DFT results

LiCl (P63mc) was studied in PBE+D3(BJ), where its volume equals 19.8 Å3/atom. Experiment gives LiCl (Fm-3m) a volume of 17.00 Å³/atom (diffraction).
Ge2Sn3Si3 (R3m, no. 160) was studied in GFN1-xTB (tight binding), where its volume equals 26.4 Å3/atom.
Within MACE-MPA-0 (machine-learned potential), W3MoSi8 (Cmmm) is found to have a volume of 13.5 Å3/atom.
ilmenite potassium metaantimonate was studied in PBE, where its volume equals 16.1 Å3/atom. When it is measured, the volume is 15.11 Å³/atom (diffraction).
FeNiSi2 (Pmn21) was studied in PBEsol, where its volume equals 11.5 Å3/atom.
Within SevenNet-0 (machine-learned potential), MgCd3SnSiO8 (R3m, no. 160) is found to have a volume of 12.7 Å3/atom.
BaAgCuO2 (C2/c) was studied in MACE-MPA-0 (machine-learned potential), where its volume equals 18.3 Å3/atom.
Within PET-OMat-S+D3(BJ) (machine-learned potential), hexagonal zinc telluride (P6_3mc, no. 186) is found to have a volume of 28.2 Å3/atom. As measured, it has a volume of 27.59 Å³/atom (diffraction).